Relaxed structures from a DFT study of Mn on Cd's site in CdSe (P63mc)

They can include metastable forms and reference structures, such as a clean host or a free molecule. Learned potentials proposed many of the starting structures, and made any amorphous part.

A periodic cell (Cd23MnSe24, charge +3, atomic moments summing to 2.4 μB), relaxed in r2SCAN+rVV10 with forces of up to 0.15 eV/Å left:
48
Lattice="8.6326 0 -7.0431 -4.3163 7.476 -7.0431 4.3163 7.476 7.0431" pbc="T T T"
Cd 2.16 8.712 -10.574
Se 4.29 4.961 -7.924
Se 2.143 8.734 -7.934
Se 6.478 8.69 -7.93
Cd 6.465 6.179 -7.091
Cd 4.323 2.493 -6.998
Mn 8.609 2.478 -6.994
Cd -2.201 6.245 -6.994
Cd 2.159 6.243 -7.027
Cd 4.316 9.961 -7.029
Se 8.625 2.474 -4.523
Se 4.307 2.497 -4.357
Se -2.149 6.237 -4.353
Se 2.149 6.232 -4.38
Se 6.488 6.218 -4.446
Se 0.012 9.979 -4.417
Se 4.325 9.975 -4.384
Se 8.653 9.96 -4.382
Se 6.479 13.716 -4.424
Cd 2.12 1.28 -3.493
Cd 0.011 4.944 -3.529
Cd 4.326 5.006 -3.536
Cd 8.633 4.98 -3.544
Cd -2.14 8.747 -3.53
Cd 2.163 8.725 -3.517
Cd 6.49 8.709 -3.531
Cd 0.023 12.451 -3.513
Cd 4.327 12.474 -3.511
Cd 8.618 12.453 -3.532
Se 4.328 5.001 -0.887
Se 8.632 4.98 -0.901
Se 2.139 8.671 -0.873
Se 6.501 8.714 -0.883
Se -0.005 12.456 -0.866
Se 4.282 12.51 -0.863
Se 2.006 1.362 -0.809
Se 0.032 4.775 -0.843
Se 10.899 8.813 -0.818
Cd 4.311 9.966 -0.074
Cd 4.314 2.519 -0.017
Cd 2.173 6.191 0.038
Cd 6.481 6.226 0.033
Cd 10.794 6.248 -0.025
Cd 0.009 9.952 0.016
Se 4.306 9.962 2.591
Se 2.173 6.233 2.678
Se 6.481 6.263 2.678
Cd 2.18 8.732 3.544

A periodic cell (Cd23MnSe24, charge +3, atomic moments summing to 3.8 μB), relaxed in r2SCAN+rVV10 with forces of up to 0.17 eV/Å left:
48
Lattice="8.6326 0 -7.0431 -4.3163 7.476 -7.0431 4.3163 7.476 7.0431" pbc="T T T"
Se 6.462 8.726 -7.954
Se 4.305 4.984 -7.923
Se 2.148 8.733 -7.941
Cd 6.462 6.236 -7.054
Cd 6.51 13.702 -7.068
Cd 4.365 2.508 -7.007
Mn 8.642 2.489 -7.023
Cd -2.159 6.215 -7.012
Cd 2.158 6.242 -7.027
Cd 8.64 9.939 -7.026
Cd 4.312 9.982 -7.031
Se 8.624 2.52 -4.56
Se 4.303 2.489 -4.366
Se -2.151 6.219 -4.364
Se 2.127 6.229 -4.378
Se 6.454 6.248 -4.417
Se -0.003 9.96 -4.427
Se 4.314 9.973 -4.394
Se 8.645 9.953 -4.376
Se 6.477 13.714 -4.426
Cd -2.166 8.73 -3.555
Cd 6.471 1.242 -3.538
Cd -0.004 4.949 -3.473
Cd 4.297 4.996 -3.522
Cd 8.602 5.004 -3.539
Cd 2.148 8.722 -3.514
Cd 6.462 8.726 -3.503
Cd -0.002 12.437 -3.522
Cd 4.313 12.466 -3.523
Cd 8.611 12.451 -3.524
Se 4.314 4.987 -0.88
Se 8.65 4.994 -0.9
Se 2.159 8.69 -0.87
Se 6.533 8.723 -0.866
Se 0.019 12.429 -0.877
Se 4.312 12.477 -0.878
Se 2.002 1.285 -0.813
Se -0.012 4.829 -0.778
Se 10.958 8.805 -0.82
Cd 4.29 2.494 -0.028
Cd 2.168 6.212 0.04
Cd 6.486 6.227 0.009
Cd 4.343 9.962 -0.043
Se 4.332 9.977 2.614
Se 2.159 6.242 2.683
Se 6.471 6.231 2.653
Cd 2.193 8.742 3.522
Cd 6.448 8.709 3.541

A periodic cell (Cd23MnSe24, charge +1, atomic moments summing to 3.8 μB), relaxed in r2SCAN+rVV10:
48
Lattice="8.6326 0 -7.0431 -4.3163 7.476 -7.0431 4.3163 7.476 7.0431" pbc="T T T"
Se 4.298 4.982 -7.917
Se 2.138 8.736 -7.927
Se 6.46 8.72 -7.93
Cd 6.46 6.227 -7.051
Cd 4.35 2.503 -7.017
Mn 8.635 2.486 -7.03
Cd -2.166 6.215 -7.016
Cd 2.144 6.236 -7.031
Cd 8.634 9.947 -7.035
Cd 4.31 9.982 -7.031
Se 8.651 2.504 -4.521
Se 4.316 2.482 -4.372
Se -2.147 6.226 -4.372
Se 2.139 6.226 -4.383
Se 6.471 6.232 -4.404
Se 0.002 9.964 -4.409
Se 4.319 9.976 -4.39
Se 8.643 9.965 -4.387
Se 6.485 13.725 -4.418
Cd 2.141 1.244 -3.486
Cd 6.499 1.256 -3.527
Cd -0.002 4.963 -3.48
Cd 4.311 4.991 -3.531
Cd 8.621 4.976 -3.531
Cd -2.164 8.728 -3.53
Cd 2.16 8.72 -3.515
Cd 6.479 8.723 -3.52
Cd 0.009 12.451 -3.525
Cd 4.324 12.475 -3.529
Cd 8.627 12.461 -3.523
Se 4.299 4.979 -0.88
Se 8.643 5.005 -0.885
Se 2.153 8.681 -0.87
Se 6.519 8.715 -0.875
Se 10.919 8.802 -0.851
Se 0.006 12.44 -0.88
Se 4.304 12.469 -0.884
Se 2.029 1.274 -0.822
Se -0.029 4.85 -0.816
Cd 4.279 2.487 -0.008
Cd 2.137 6.195 0.031
Cd 6.467 6.223 0.007
Cd 10.822 6.246 -0.02
Cd 4.33 9.959 -0.039
Se 6.476 6.242 2.65
Se 4.337 9.976 2.611
Se 2.158 6.239 2.674
Cd 2.188 8.747 3.515

A periodic cell (Cd23MnSe24, charge -1), relaxed in r2SCAN+rVV10 with forces of up to 0.15 eV/Å left:
48
Lattice="8.6326 0 -7.0431 -4.3163 7.476 -7.0431 4.3163 7.476 7.0431" pbc="T T T"
Cd 4.321 4.994 -10.554
Cd 6.405 8.797 -10.648
Se 2.154 8.75 -7.964
Se 6.454 8.756 -7.983
Se 4.304 4.982 -7.899
Cd 6.479 6.256 -7.077
Cd 4.417 2.487 -7.002
Cd -2.144 6.214 -7.007
Cd 2.152 6.255 -7.037
Cd 4.314 10.005 -7.034
Cd 8.621 9.953 -7.023
Se 8.632 2.511 -4.767
Se 2.132 6.23 -4.372
Se 6.483 6.241 -4.411
Se 0.014 9.975 -4.413
Se 4.332 9.974 -4.382
Se 8.686 9.958 -4.361
Se 6.495 13.726 -4.421
Se 4.312 2.494 -4.342
Se -2.131 6.242 -4.348
Cd 6.562 1.298 -3.593
Cd 8.631 4.905 -3.577
Cd 4.324 5.011 -3.512
Cd 2.164 8.725 -3.497
Cd 6.504 8.724 -3.499
Cd 0.011 12.461 -3.51
Cd 4.344 12.482 -3.517
Cd 2.148 1.245 -3.449
Cd -0.001 4.965 -3.41
Cd 10.864 8.779 -3.375
Se 4.285 4.987 -0.852
Se 8.679 5.024 -0.911
Se 4.324 12.446 -0.87
Se 0.008 12.452 -0.857
Se 1.989 1.275 -0.776
Se 2.145 8.664 -0.848
Se 6.554 8.715 -0.849
Se -0.043 4.779 -0.737
Se 11.089 8.939 -0.713
Mn 0.128 2.534 -0.082
Cd 4.274 2.466 -0.029
Cd 6.485 6.203 -0.002
Cd 10.831 6.352 -0.047
Cd 4.34 9.932 -0.029
Cd 2.098 6.177 0.081
Se 4.348 9.989 2.628
Se 6.488 6.244 2.659
Se 2.161 6.283 2.734

A periodic cell (Cd23MnSe24, charge -1, atomic moments summing to 4 μB), relaxed in r2SCAN+rVV10:
48
Lattice="8.6326 0 -7.0431 -4.3163 7.476 -7.0431 4.3163 7.476 7.0431" pbc="T T T"
Cd 4.32 4.99 -10.567
Cd 6.463 8.742 -10.577
Se 4.303 4.973 -7.919
Se 2.144 8.724 -7.932
Se 6.464 8.709 -7.93
Cd 6.479 6.207 -7.062
Cd 4.332 2.479 -7.031
Mn 8.634 2.487 -7.037
Cd -2.171 6.243 -7.035
Cd 2.147 6.229 -7.042
Cd 4.308 9.964 -7.033
Cd 8.625 9.957 -7.039
Se 8.639 2.495 -4.509
Se 4.316 2.491 -4.381
Se -2.143 6.235 -4.383
Se 2.154 6.232 -4.393
Se 6.482 6.23 -4.411
Se 0.005 9.972 -4.405
Se 4.324 9.972 -4.388
Se 8.651 9.967 -4.389
Se 6.484 13.715 -4.412
Cd 2.156 1.253 -3.483
Cd 6.502 1.262 -3.538
Cd 0.008 4.977 -3.488
Cd 4.322 4.993 -3.521
Cd 8.634 4.963 -3.534
Cd 2.16 8.725 -3.513
Cd 6.487 8.72 -3.522
Cd 0.011 12.462 -3.522
Cd 4.33 12.471 -3.521
Se 4.302 4.981 -0.871
Se 8.635 4.981 -0.888
Se 2.145 8.691 -0.868
Se 6.488 8.714 -0.876
Se -0.005 12.452 -0.873
Se 4.298 12.463 -0.874
Se 2.06 1.287 -0.829
Se -0.007 4.869 -0.834
Se 10.878 8.78 -0.829
Cd 4.286 2.479 -0.014
Cd 2.127 6.199 0.023
Cd 6.469 6.22 0.005
Cd 10.789 6.253 -0.021
Cd 4.312 9.957 -0.015
Se 4.33 9.974 2.632
Se 2.16 6.246 2.673
Se 6.484 6.244 2.655
Cd 2.183 8.742 3.558

A periodic cell (Cd23MnSe24, atomic moments summing to 4.5 μB), relaxed in r2SCAN+rVV10 with forces of up to 0.16 eV/Å left:
48
Lattice="8.6326 0 -7.0431 -4.3163 7.476 -7.0431 4.3163 7.476 7.0431" pbc="T T T"
Cd 4.315 4.986 -10.568
Se 4.309 4.977 -7.919
Se 2.145 8.728 -7.931
Se 6.469 8.711 -7.932
Cd 6.483 6.208 -7.058
Cd 4.339 2.482 -7.032
Mn 8.629 2.493 -7.031
Cd -2.168 6.247 -7.032
Cd 2.15 6.233 -7.039
Cd 4.311 9.967 -7.039
Cd 8.629 9.958 -7.042
Se 8.64 2.495 -4.513
Se 4.311 2.484 -4.381
Se -2.147 6.228 -4.382
Se 2.149 6.229 -4.389
Se 6.477 6.228 -4.407
Se 0.004 9.966 -4.407
Se 4.321 9.97 -4.393
Se 8.647 9.962 -4.391
Se 6.48 13.714 -4.413
Cd 2.151 1.249 -3.476
Cd 6.503 1.262 -3.54
Cd 0.004 4.974 -3.479
Cd 4.317 4.987 -3.524
Cd 8.632 4.967 -3.537
Cd -2.168 8.736 -3.541
Cd 2.161 8.724 -3.514
Cd 6.483 8.721 -3.522
Cd 10.81 8.734 -3.487
Cd 0.006 12.456 -3.523
Cd 4.325 12.471 -3.525
Se 4.31 4.982 -0.875
Se 8.637 4.986 -0.887
Se 2.154 8.696 -0.867
Se 6.488 8.722 -0.874
Se 0.002 12.455 -0.875
Se 4.304 12.468 -0.877
Se 2.048 1.294 -0.823
Se -0.002 4.866 -0.827
Se 10.888 8.785 -0.829
Cd 4.281 2.481 -0.015
Cd 2.134 6.198 0.018
Cd 6.471 6.225 0.003
Cd 10.796 6.256 -0.025
Cd 4.315 9.965 -0.007
Se 4.325 9.97 2.641
Se 2.159 6.238 2.665
Se 6.476 6.241 2.654

A periodic cell (Cd23MnSe24, charge +2, atomic moments summing to 3.1 μB), relaxed in r2SCAN+rVV10 with forces of up to 0.17 eV/Å left:
48
Lattice="8.6326 0 -7.0431 -4.3163 7.476 -7.0431 4.3163 7.476 7.0431" pbc="T T T"
Se 6.455 8.73 -7.952
Se 4.303 4.978 -7.919
Se 2.143 8.735 -7.938
Cd 6.453 6.239 -7.061
Cd 6.504 13.695 -7.067
Cd 4.354 2.503 -7.009
Mn 8.636 2.488 -7.026
Cd 2.152 6.237 -7.029
Cd 8.633 9.94 -7.028
Cd 4.308 9.982 -7.025
Se 8.627 2.52 -4.563
Se 4.305 2.491 -4.363
Se -2.146 6.221 -4.361
Se 2.131 6.227 -4.376
Se 6.459 6.247 -4.417
Se 0 9.963 -4.425
Se 4.316 9.976 -4.389
Se 8.647 9.955 -4.375
Se 6.482 13.719 -4.422
Cd -2.157 8.73 -3.555
Cd 6.474 1.243 -3.536
Cd 0.004 4.95 -3.48
Cd 4.31 5.003 -3.531
Cd 8.608 5.007 -3.542
Cd 2.157 8.722 -3.518
Cd 6.474 8.73 -3.511
Cd 0.012 12.441 -3.52
Cd 4.323 12.471 -3.523
Cd 8.622 12.456 -3.526
Se 4.305 4.986 -0.882
Se 8.641 4.997 -0.899
Se 2.154 8.686 -0.87
Se 6.527 8.716 -0.867
Se 0.013 12.433 -0.873
Se 4.31 12.475 -0.876
Se 2.002 1.287 -0.813
Se -0.014 4.827 -0.78
Se 10.949 8.801 -0.817
Cd 4.285 2.495 -0.026
Cd 2.16 6.213 0.042
Cd 6.474 6.224 0.009
Cd 4.335 9.96 -0.045
Cd 2.153 13.686 0.028
Se 4.332 9.972 2.617
Se 2.164 6.237 2.685
Se 6.476 6.232 2.655
Cd 2.193 8.742 3.521
Cd 6.455 8.709 3.54

A periodic cell (Cd47MnSe48, charge +1, atomic moments summing to 3.8 μB), relaxed in r2SCAN+rVV10:
96
Lattice="0 0 14.0861 12.9489 7.476 0 0 14.9521 0" pbc="T T T"
Cd 4.279 2.494 0.002
Cd 2.143 6.199 0.023
Cd 6.475 6.231 0.009
Cd 0 9.957 0.011
Cd 4.321 9.956 0.007
Cd 8.671 9.967 0.018
Mn 12.941 9.967 0.02
Cd 2.139 13.721 0.02
Cd 6.466 13.71 0.011
Cd 10.795 13.681 0.003
Cd 8.625 17.453 0.002
Se 0 2.494 2.54
Se 4.313 2.494 2.647
Se 10.799 6.242 2.64
Se 10.792 13.705 2.647
Se 8.633 17.45 2.649
Se 2.158 6.227 2.662
Se 6.476 6.231 2.654
Se 0.002 9.968 2.656
Se 4.321 9.967 2.655
Se 8.646 9.971 2.656
Se 2.157 13.711 2.659
Se 6.473 13.71 2.656
Cd 2.148 1.261 3.514
Cd 4.322 4.983 3.537
Cd 8.643 4.995 3.527
Cd 2.161 8.723 3.539
Cd 6.484 8.722 3.535
Cd 10.816 8.731 3.514
Cd 12.946 12.446 3.513
Cd 4.32 12.458 3.539
Cd 8.633 12.465 3.535
Cd 6.474 16.206 3.532
Cd 10.79 16.201 3.533
Cd 12.943 19.937 3.533
Se 2.157 1.249 6.153
Se 4.317 4.983 6.183
Se 8.638 4.99 6.173
Se 2.16 8.717 6.185
Se 6.479 8.724 6.181
Se 10.802 8.728 6.155
Se 4.314 12.459 6.185
Se 8.635 12.463 6.182
Se 12.947 12.459 6.153
Se 6.47 16.204 6.178
Se 10.789 16.195 6.179
Se 12.947 19.938 6.18
Cd 0.006 2.497 7.033
Cd 4.309 2.492 7.062
Cd 2.154 6.223 7.059
Cd 6.477 6.23 7.056
Cd 10.793 6.239 7.054
Cd 0 9.967 7.053
Cd 4.318 9.964 7.062
Cd 8.641 9.968 7.051
Cd 2.156 13.713 7.054
Cd 6.473 13.711 7.053
Cd 10.796 13.703 7.059
Cd 8.631 17.45 7.051
Se 0.011 2.497 9.68
Se 4.302 2.486 9.714
Se 2.146 6.221 9.71
Se 6.473 6.231 9.702
Se 10.795 6.25 9.707
Se 0.005 9.966 9.7
Se 4.321 9.963 9.711
Se 8.648 9.963 9.704
Se 2.163 13.719 9.706
Se 6.474 13.709 9.701
Se 10.806 13.699 9.712
Se 8.633 17.45 9.698
Cd 2.143 1.25 10.604
Cd 0.004 4.967 10.608
Cd 4.314 4.985 10.572
Cd 8.638 4.993 10.57
Cd 2.16 8.714 10.579
Cd 6.486 8.722 10.579
Cd 10.814 8.741 10.588
Cd 0.002 12.461 10.562
Cd 4.316 12.459 10.574
Cd 8.634 12.46 10.564
Cd 6.473 16.204 10.571
Cd 10.791 16.199 10.567
Se 4.311 4.984 13.218
Se 8.65 5.005 13.218
Se 2.154 8.693 13.228
Se 6.506 8.73 13.226
Se 10.893 8.78 13.25
Se 0.001 12.455 13.211
Se 4.295 12.471 13.226
Se 8.627 12.457 13.213
Se 6.448 16.206 13.221
Se 10.789 16.174 13.219
Se 2.048 1.307 13.261
Se 0.007 4.864 13.263
Cd 10.81 6.258 14.082

A periodic cell (Cd47MnSe48, atomic moments summing to 4.5 μB), relaxed in r2SCAN+rVV10:
96
Lattice="0 0 14.0861 12.9489 7.476 0 0 14.9521 0" pbc="T T T"
Mn 0.001 2.49 0.022
Cd 2.136 6.202 0.011
Cd 6.471 6.227 0.005
Cd 4.313 9.964 0.004
Cd 8.659 9.962 0.007
Cd 2.143 13.726 0.009
Cd 6.469 13.704 0.006
Cd 8.629 17.443 0
Cd 12.946 17.439 0.005
Se 0.005 2.497 2.558
Se 4.317 2.492 2.647
Se 10.793 6.237 2.644
Se 10.793 13.705 2.648
Se 8.634 17.447 2.65
Se 2.159 6.23 2.657
Se 6.476 6.231 2.653
Se 0 9.97 2.653
Se 4.318 9.969 2.654
Se 8.637 9.969 2.654
Se 2.158 13.709 2.655
Se 6.475 13.707 2.654
Cd 2.146 1.259 3.51
Cd 4.32 4.982 3.53
Cd 8.64 4.989 3.524
Cd 2.157 8.724 3.531
Cd 6.478 8.723 3.531
Cd 10.814 8.734 3.509
Cd 12.947 12.445 3.513
Cd 4.316 12.462 3.531
Cd 8.634 12.463 3.529
Cd 6.473 16.202 3.526
Cd 10.791 16.195 3.526
Cd 12.944 19.94 3.527
Se 2.154 1.251 6.155
Se 0 4.978 6.158
Se 4.316 4.982 6.178
Se 8.639 4.988 6.173
Se 2.159 8.72 6.179
Se 6.478 8.725 6.179
Se 10.8 8.727 6.155
Se -0.001 12.463 6.175
Se 4.313 12.462 6.179
Se 8.635 12.461 6.177
Se 6.471 16.201 6.174
Se 10.791 16.194 6.174
Cd 0.004 2.493 7.045
Cd 6.478 6.23 7.048
Cd -0.001 9.969 7.049
Cd 8.644 9.966 7.05
Cd 6.475 13.708 7.049
Cd 8.634 17.446 7.046
Cd 4.309 2.489 7.054
Cd 2.153 6.225 7.051
Cd 10.794 6.241 7.051
Cd 4.317 9.969 7.054
Cd 2.156 13.716 7.05
Cd 10.798 13.702 7.053
Se 0.005 2.495 9.685
Se 4.306 2.485 9.704
Se 2.148 6.226 9.7
Se 6.473 6.23 9.694
Se 10.792 6.246 9.702
Se 0.002 9.97 9.695
Se 4.317 9.967 9.702
Se 8.645 9.96 9.699
Se 2.161 13.719 9.7
Se 6.476 13.704 9.695
Se 10.803 13.699 9.704
Se 8.634 17.445 9.693
Cd 2.146 1.251 10.605
Cd 0.003 4.971 10.605
Cd 4.313 4.983 10.568
Cd 8.635 4.987 10.566
Cd 2.157 8.719 10.575
Cd 6.479 8.723 10.572
Cd 10.808 8.735 10.6
Cd 0.001 12.464 10.566
Cd 4.314 12.462 10.572
Cd 8.635 12.456 10.566
Cd 6.473 16.198 10.568
Cd 10.791 16.196 10.568
Se 4.311 4.982 13.214
Se 8.642 4.994 13.215
Se 2.152 8.701 13.223
Se 6.489 8.726 13.221
Se 4.298 12.467 13.221
Se 8.627 12.457 13.213
Se 6.457 16.2 13.217
Se 10.79 16.18 13.216
Se 12.947 19.932 13.212
Se 2.068 1.289 13.256
Se 10.878 8.776 13.252
Se 12.944 12.357 13.257
Cd 4.285 2.485 14.083
Cd 10.8 6.257 14.078
Cd 10.801 13.682 14.084

A periodic cell (Cd23MnSe24, charge +1, net moment 4 μB), relaxed in HSE06:
48
Lattice="8.6326 0 -7.0431 -4.3163 7.476 -7.0431 4.3163 7.476 7.0431" pbc="T T T"
Cd 4.313 4.985 -10.564
Cd 2.178 8.728 -10.564
Se 4.298 4.982 -7.916
Se 2.142 8.732 -7.923
Se 6.462 8.718 -7.925
Cd 4.339 2.502 -7.021
Mn 8.629 2.488 -7.029
Cd -2.163 6.216 -7.02
Cd 2.143 6.233 -7.032
Cd 6.461 6.226 -7.049
Cd 8.633 9.95 -7.037
Cd 4.312 9.978 -7.03
Se 8.645 2.502 -4.484
Se 4.319 2.488 -4.378
Se -2.148 6.226 -4.377
Se 2.146 6.229 -4.386
Se 6.47 6.234 -4.403
Se 0.002 9.967 -4.407
Se 4.321 9.976 -4.388
Se 8.645 9.967 -4.39
Se 6.485 13.722 -4.414
Cd 2.148 1.245 -3.496
Cd 0.002 4.968 -3.49
Cd 4.313 4.991 -3.528
Cd 8.623 4.981 -3.529
Cd -2.161 8.725 -3.526
Cd 2.161 8.721 -3.516
Cd 6.483 8.723 -3.522
Cd 0.009 12.453 -3.523
Cd 4.324 12.474 -3.528
Se 4.301 4.979 -0.877
Se 8.637 4.998 -0.884
Se 2.154 8.689 -0.872
Se 6.507 8.715 -0.878
Se 10.88 8.777 -0.857
Se 0.004 12.443 -0.878
Se 4.305 12.464 -0.884
Se 2.056 1.266 -0.837
Se -0.021 4.884 -0.833
Cd 4.287 2.488 -0.005
Cd 2.143 6.204 0.026
Cd 6.467 6.224 0.005
Cd 10.815 6.238 -0.015
Cd 4.328 9.96 -0.031
Se 6.476 6.24 2.647
Se 4.335 9.974 2.619
Se 2.161 6.237 2.668
Cd 2.185 8.743 3.516

A periodic cell (Cd23MnSe24, net moment 5 μB), relaxed in HSE06:
48
Lattice="8.6326 0 -7.0431 -4.3163 7.476 -7.0431 4.3163 7.476 7.0431" pbc="T T T"
Cd 4.317 4.986 -10.567
Se 4.303 4.977 -7.918
Se 2.147 8.723 -7.928
Se 6.465 8.712 -7.927
Cd 6.474 6.213 -7.056
Cd 4.325 2.484 -7.032
Mn 8.625 2.488 -7.032
Cd -2.169 6.235 -7.032
Cd 2.148 6.229 -7.04
Cd 4.309 9.964 -7.037
Cd 8.627 9.955 -7.041
Se 8.641 2.497 -4.467
Se 4.314 2.49 -4.381
Se -2.145 6.228 -4.381
Se 2.155 6.233 -4.391
Se 6.477 6.234 -4.404
Se 0.009 9.97 -4.403
Se 4.323 9.973 -4.392
Se 8.645 9.966 -4.392
Se 6.481 13.712 -4.408
Cd 2.154 1.25 -3.492
Cd 6.495 1.256 -3.535
Cd 0.009 4.976 -3.494
Cd 4.319 4.99 -3.524
Cd 8.633 4.977 -3.532
Cd -2.159 8.733 -3.534
Cd 2.165 8.724 -3.516
Cd 6.485 8.723 -3.522
Cd 0.01 12.458 -3.522
Cd 4.327 12.47 -3.523
Se 4.311 4.983 -0.874
Se 8.633 4.982 -0.882
Se 2.151 8.701 -0.87
Se 6.483 8.72 -0.875
Se -0.002 12.449 -0.873
Se 4.302 12.464 -0.875
Se 2.084 1.273 -0.839
Se -0.005 4.905 -0.841
Se 10.847 8.76 -0.844
Cd 4.293 2.483 -0.012
Cd 2.142 6.207 0.015
Cd 6.471 6.226 0.003
Cd 10.793 6.242 -0.017
Cd 4.313 9.962 -0.009
Se 4.326 9.973 2.636
Se 2.163 6.241 2.665
Se 6.481 6.24 2.652
Cd 2.176 8.736 3.544

A periodic cell (Cd23MnSe24, charge -1), relaxed in HSE06:
48
Lattice="8.6326 0 -7.0431 -4.3163 7.476 -7.0431 4.3163 7.476 7.0431" pbc="T T T"
Cd 4.321 5 -10.558
Cd 6.397 8.795 -10.636
Se 2.162 8.744 -7.954
Se 6.451 8.754 -7.963
Se 4.297 4.983 -7.904
Cd 6.462 6.259 -7.066
Cd 4.429 2.478 -7.019
Cd 2.146 6.251 -7.041
Cd 4.31 10.007 -7.036
Cd 8.62 9.954 -7.027
Se 8.644 2.513 -4.705
Se 4.322 2.5 -4.357
Se -2.135 6.243 -4.358
Se 2.142 6.234 -4.379
Se 6.484 6.244 -4.397
Se 0.009 9.975 -4.405
Se 4.331 9.974 -4.381
Se 8.679 9.964 -4.367
Se 6.491 13.733 -4.413
Cd 6.575 1.309 -3.59
Cd 8.634 4.897 -3.574
Cd 4.325 5.006 -3.508
Cd 2.16 8.728 -3.501
Cd 6.507 8.728 -3.497
Cd 0.01 12.464 -3.513
Cd 4.345 12.483 -3.52
Cd 2.168 1.247 -3.45
Cd 0.003 4.984 -3.409
Cd 10.845 8.761 -3.368
Se 8.669 5.022 -0.903
Se 4.328 12.425 -0.869
Se -0.002 12.451 -0.859
Se 2.067 1.221 -0.802
Se -0.056 4.867 -0.767
Se 4.281 4.982 -0.848
Se 2.152 8.685 -0.849
Se 6.54 8.72 -0.846
Se 11.047 8.901 -0.738
Mn 0.163 2.548 -0.112
Cd 4.275 2.454 -0.028
Cd 6.477 6.205 -0.009
Cd 10.823 6.361 -0.045
Cd 4.34 9.925 0.009
Cd 2.173 13.669 0.032
Cd 2.084 6.185 0.059
Se 6.489 6.24 2.651
Se 2.159 6.273 2.713
Se 4.344 9.985 2.663

A periodic cell (Cd23MnSe24, charge +2, net moment 3 μB), relaxed in HSE06:
48
Lattice="8.6326 0 -7.0431 -4.3163 7.476 -7.0431 4.3163 7.476 7.0431" pbc="T T T"
Se 4.306 4.977 -7.915
Se 2.145 8.728 -7.929
Se 6.462 8.721 -7.936
Cd 6.467 6.228 -7.059
Cd 4.342 2.493 -7.023
Mn 8.628 2.49 -7.031
Cd -2.162 6.225 -7.028
Cd 2.151 6.231 -7.036
Cd 8.633 9.948 -7.037
Cd 4.311 9.974 -7.035
Se 8.632 2.504 -4.491
Se 4.311 2.493 -4.376
Se -2.148 6.227 -4.375
Se 2.144 6.23 -4.384
Se 6.47 6.24 -4.41
Se 0.001 9.966 -4.412
Se 4.319 9.975 -4.393
Se 8.646 9.964 -4.385
Se 6.481 13.717 -4.412
Cd 2.148 1.241 -3.499
Cd 6.481 1.248 -3.532
Cd 0.005 4.965 -3.491
Cd 4.315 4.997 -3.525
Cd 8.62 4.99 -3.538
Cd -2.16 8.73 -3.543
Cd 2.16 8.723 -3.518
Cd 6.48 8.727 -3.517
Cd 0.008 12.448 -3.519
Cd 4.321 12.469 -3.524
Cd 8.628 12.46 -3.523
Se 4.308 4.982 -0.876
Se 8.636 4.99 -0.89
Se 2.156 8.697 -0.869
Se 6.502 8.717 -0.87
Se 0.005 12.444 -0.87
Se 4.308 12.466 -0.874
Se 2.061 1.276 -0.831
Se -0.008 4.89 -0.822
Se 10.875 8.767 -0.838
Cd 4.292 2.488 -0.018
Cd 2.153 6.212 0.022
Cd 6.476 6.225 0.006
Cd 10.806 6.229 -0.018
Cd 4.327 9.961 -0.025
Se 4.327 9.971 2.636
Se 2.163 6.236 2.668
Se 6.476 6.237 2.654
Cd 2.181 8.734 3.53

A periodic cell (Cd23MnSe24, charge -1, net moment 4 μB), relaxed in HSE06:
48
Lattice="8.6326 0 -7.0431 -4.3163 7.476 -7.0431 4.3163 7.476 7.0431" pbc="T T T"
Cd 4.318 4.988 -10.567
Se 4.301 4.976 -7.919
Se 2.147 8.723 -7.931
Se 6.465 8.71 -7.929
Cd 6.473 6.21 -7.057
Cd 4.325 2.483 -7.031
Cd -2.17 6.235 -7.032
Cd 2.146 6.229 -7.042
Cd 4.309 9.963 -7.031
Cd 8.626 9.957 -7.039
Se 8.639 2.496 -4.485
Se 4.315 2.492 -4.381
Se -2.145 6.232 -4.381
Se 2.156 6.233 -4.393
Se 6.479 6.232 -4.408
Se 0.007 9.972 -4.403
Se 4.324 9.971 -4.388
Se 8.648 9.967 -4.39
Se 6.482 13.712 -4.409
Cd 2.155 1.252 -3.492
Cd 6.496 1.257 -3.536
Cd 0.009 4.977 -3.496
Cd 4.32 4.993 -3.521
Cd 8.633 4.972 -3.532
Cd -2.163 8.737 -3.532
Cd 2.161 8.725 -3.514
Cd 6.487 8.721 -3.521
Cd 0.012 12.462 -3.522
Cd 4.328 12.469 -3.52
Se 4.306 4.983 -0.872
Se 8.633 4.98 -0.886
Se 2.146 8.695 -0.869
Se 6.486 8.715 -0.876
Se -0.004 12.45 -0.874
Se 4.3 12.462 -0.874
Se 2.082 1.275 -0.838
Se -0.006 4.897 -0.842
Se 10.856 8.766 -0.839
Mn 0 2.489 0.001
Cd 4.294 2.484 -0.01
Cd 2.136 6.206 0.023
Cd 6.47 6.222 0.004
Cd 10.79 6.244 -0.017
Cd 4.312 9.958 -0.014
Se 4.328 9.973 2.632
Se 2.162 6.244 2.671
Se 6.485 6.241 2.654
Cd 2.18 8.741 3.549
